First-principles data

Compound; Space group; System; Theory; Remark; Result; measured
MgZrMn4; F-43m; -; PBEsol; -; "polycrystalline Poisson's ratio ν (Hill average) 0.338; aggregate compressional wave velocity VP 6.424 km s⁻¹; polycrystalline transverse sound velocity 3.182 km s⁻¹; Debye temperature derived from elastic moduli 450.1 K"; -
Mo2NiRh; Cmmm; -; PBEsol; -; "polycrystalline Poisson's ratio ν (Hill average) 0.296; aggregate compressional wave velocity VP 6.481 km s⁻¹; polycrystalline transverse sound velocity 3.490 km s⁻¹; Debye temperature derived from elastic moduli 486.4 K"; -
V3Mo; Immm; -; PBEsol; -; "polycrystalline Poisson's ratio ν (Hill average) 0.407; aggregate compressional wave velocity VP 5.978 km s⁻¹; polycrystalline transverse sound velocity 2.372 km s⁻¹; Debye temperature derived from elastic moduli 335.9 K"; -
cadmium(II) oxide (CdO); Pm-3n; -; r²SCAN; -; "polycrystalline Poisson's ratio ν (Hill average) 0.429; aggregate compressional wave velocity VP 4.443 km s⁻¹; polycrystalline transverse sound velocity 1.569 km s⁻¹; Debye temperature derived from elastic moduli 194.6 K"; CdO (NaCl structure, Fm-3m): Debye temperature = 255 K (diffraction, neutral-atom scattering factors, X-ray Debye-Waller factors)
Sr3AlO; Pm-3m; -; LDA; -; "polycrystalline Poisson's ratio ν (Hill average) 0.260; aggregate compressional wave velocity VP 4.644 km s⁻¹; polycrystalline transverse sound velocity 2.644 km s⁻¹; Debye temperature derived from elastic moduli 296.4 K"; -
ZrPd3B; Pm-3m; -; GAM; -; "polycrystalline Poisson's ratio ν (Hill average) 0.378; aggregate compressional wave velocity VP 4.952 km s⁻¹; polycrystalline transverse sound velocity 2.194 km s⁻¹; Debye temperature derived from elastic moduli 297.6 K"; -
Ba2Mn4Pb3Ge; Amm2; -; PBEsol; not the ground state; "polycrystalline Poisson's ratio ν (Hill average) 0.277; aggregate compressional wave velocity VP 3.131 km s⁻¹; polycrystalline transverse sound velocity 1.740 km s⁻¹; Debye temperature derived from elastic moduli 197.2 K"; -
TaTiSi2; Amm2; -; PBEsol; -; "polycrystalline Poisson's ratio ν (Hill average) 0.274; aggregate compressional wave velocity VP 6.269 km s⁻¹; polycrystalline transverse sound velocity 3.500 km s⁻¹; Debye temperature derived from elastic moduli 473.5 K"; -
gamma-cuprous bromide; -; at 2 GPa; PBEsol; -; "polycrystalline Poisson's ratio ν (Hill average) 0.417; aggregate compressional wave velocity VP 3.774 km s⁻¹; polycrystalline transverse sound velocity 1.423 km s⁻¹; Debye temperature derived from elastic moduli 173.9 K"; CuBr (F-43m) at ambient pressure: longitudinal speed of sound = 3.33 km/s (single crystal, low temperature, resonant Brillouin scattering), Debye temperature = 161 K (single crystal, calorimetric, adiabatic calorimetry from 5 K)
Rb2Na2HgAs2; R-3m; -; PBEsol; doubtful: two programs disagree under PBEsol; "polycrystalline Poisson's ratio ν (Hill average) 0.364; polycrystalline transverse sound velocity 1.135 km s⁻¹; Debye temperature derived from elastic moduli 116.3 K"; -
Hf3TiCN3; Pm-3m; -; r²SCAN; -; "polycrystalline Poisson's ratio ν (Hill average) 0.222; aggregate compressional wave velocity VP 6.757 km s⁻¹; polycrystalline transverse sound velocity 4.041 km s⁻¹; Debye temperature derived from elastic moduli 592.5 K"; -
Ga2CS; P-4m2; -; PBEsol; doubtful: two programs disagree under PBEsol; polycrystalline Poisson's ratio ν (Hill average) 0.255; -
HfAg2In; P2/m; -; PBEsol; -; "polycrystalline Poisson's ratio ν (Hill average) 0.369; aggregate compressional wave velocity VP 3.470 km s⁻¹; polycrystalline transverse sound velocity 1.580 km s⁻¹; Debye temperature derived from elastic moduli 197.9 K"; -
Nb2TiMo; C2/m; -; PBEsol; -; "polycrystalline Poisson's ratio ν (Hill average) 0.389; aggregate compressional wave velocity VP 5.434 km s⁻¹; polycrystalline transverse sound velocity 2.318 km s⁻¹; Debye temperature derived from elastic moduli 306.5 K"; Nb2TiMo (alloy, Im-3m): Debye temperature = 322 K (calorimetric, T^3 term of low-temperature heat capacity)
Sr3YO; Pm-3m; -; LDA; -; polycrystalline Poisson's ratio ν (Hill average) 0.292; -
Sr2InSi; Amm2; -; PBEsol; -; "polycrystalline Poisson's ratio ν (Hill average) 0.220; aggregate compressional wave velocity VP 4.110 km s⁻¹; polycrystalline transverse sound velocity 2.463 km s⁻¹; Debye temperature derived from elastic moduli 258.5 K"; -
MnFe2Al2In; I4/mmm; -; PBEsol; -; "polycrystalline Poisson's ratio ν (Hill average) 0.308; aggregate compressional wave velocity VP 5.415 km s⁻¹; polycrystalline transverse sound velocity 2.853 km s⁻¹; Debye temperature derived from elastic moduli 402.2 K"; -
Y3GaO; Pm-3m; -; HSE06; -; "polycrystalline Poisson's ratio ν (Hill average) 0.260; aggregate compressional wave velocity VP 5.263 km s⁻¹; polycrystalline transverse sound velocity 2.999 km s⁻¹; Debye temperature derived from elastic moduli 362.2 K"; -
V2Cu5Pd; C222; -; PBEsol; not the ground state; "polycrystalline Poisson's ratio ν (Hill average) 0.350; aggregate compressional wave velocity VP 5.296 km s⁻¹; polycrystalline transverse sound velocity 2.547 km s⁻¹; Debye temperature derived from elastic moduli 368.9 K"; -
Sr2RhZn; Amm2; -; PBEsol; -; "polycrystalline Poisson's ratio ν (Hill average) 0.265; aggregate compressional wave velocity VP 3.341 km s⁻¹; polycrystalline transverse sound velocity 1.889 km s⁻¹; Debye temperature derived from elastic moduli 208.1 K"; -
NiCo3; Pmmm; -; PBEsol; -; "polycrystalline Poisson's ratio ν (Hill average) 0.299; aggregate compressional wave velocity VP 6.439 km s⁻¹; polycrystalline transverse sound velocity 3.448 km s⁻¹; Debye temperature derived from elastic moduli 525.3 K"; -
Sc3PtO; Pm-3m; -; LDA; -; "polycrystalline Poisson's ratio ν (Hill average) 0.348; aggregate compressional wave velocity VP 5.364 km s⁻¹; polycrystalline transverse sound velocity 2.593 km s⁻¹; Debye temperature derived from elastic moduli 350.4 K"; -
Sr2AuCu; R3m; -; PBEsol; -; "polycrystalline Poisson's ratio ν (Hill average) 0.316; aggregate compressional wave velocity VP 2.666 km s⁻¹; polycrystalline transverse sound velocity 1.382 km s⁻¹; Debye temperature derived from elastic moduli 144.7 K"; -
AuTe2S; Cm; -; PBEsol; -; "polycrystalline Poisson's ratio ν (Hill average) 0.366; aggregate compressional wave velocity VP 2.649 km s⁻¹; polycrystalline transverse sound velocity 1.219 km s⁻¹; Debye temperature derived from elastic moduli 140.0 K"; -
Cr2Rh; Fd-3m; -; PBEsol; -; "polycrystalline Poisson's ratio ν (Hill average) 0.305; aggregate compressional wave velocity VP 6.792 km s⁻¹; polycrystalline transverse sound velocity 3.596 km s⁻¹; Debye temperature derived from elastic moduli 523.3 K"; -
yttrium niobate (YNbO4); F-43m; -; PBEsol; -; "polycrystalline Poisson's ratio ν (Hill average) 0.434; aggregate compressional wave velocity VP 6.083 km s⁻¹; polycrystalline transverse sound velocity 2.082 km s⁻¹; Debye temperature derived from elastic moduli 222.6 K"; -
TiNbMg; Imm2; -; PBEsol; -; "polycrystalline Poisson's ratio ν (Hill average) 0.282; aggregate compressional wave velocity VP 5.760 km s⁻¹; polycrystalline transverse sound velocity 3.174 km s⁻¹; Debye temperature derived from elastic moduli 401.8 K"; -
Ba2RuInO6; Fm-3m; -; PBEsol; not the ground state; "polycrystalline Poisson's ratio ν (Hill average) 0.276; aggregate compressional wave velocity VP 6.068 km s⁻¹; polycrystalline transverse sound velocity 3.375 km s⁻¹; Debye temperature derived from elastic moduli 468.2 K"; -
Ta2MnFeRu4; I4/mmm; -; r²SCAN; -; "polycrystalline Poisson's ratio ν (Hill average) 0.295; aggregate compressional wave velocity VP 5.644 km s⁻¹; polycrystalline transverse sound velocity 3.045 km s⁻¹; Debye temperature derived from elastic moduli 413.9 K"; -
NaYRuH6; F-43m; -; PBE0; -; "polycrystalline Poisson's ratio ν (Hill average) 0.218; aggregate compressional wave velocity VP 5.692 km s⁻¹; polycrystalline transverse sound velocity 3.418 km s⁻¹; Debye temperature derived from elastic moduli 533.0 K"; -
La2Rh6BC; Fm-3m; -; r²SCAN; -; "polycrystalline Poisson's ratio ν (Hill average) 0.351; aggregate compressional wave velocity VP 5.156 km s⁻¹; polycrystalline transverse sound velocity 2.469 km s⁻¹; Debye temperature derived from elastic moduli 333.0 K"; -
Sr2WAlO6; Fm-3m; -; PET-MAD-S 1.6 (machine-learned potential); -; "polycrystalline Poisson's ratio ν (Hill average) 0.264; aggregate compressional wave velocity VP 6.801 km s⁻¹; polycrystalline transverse sound velocity 3.850 km s⁻¹; Debye temperature derived from elastic moduli 563.6 K"; -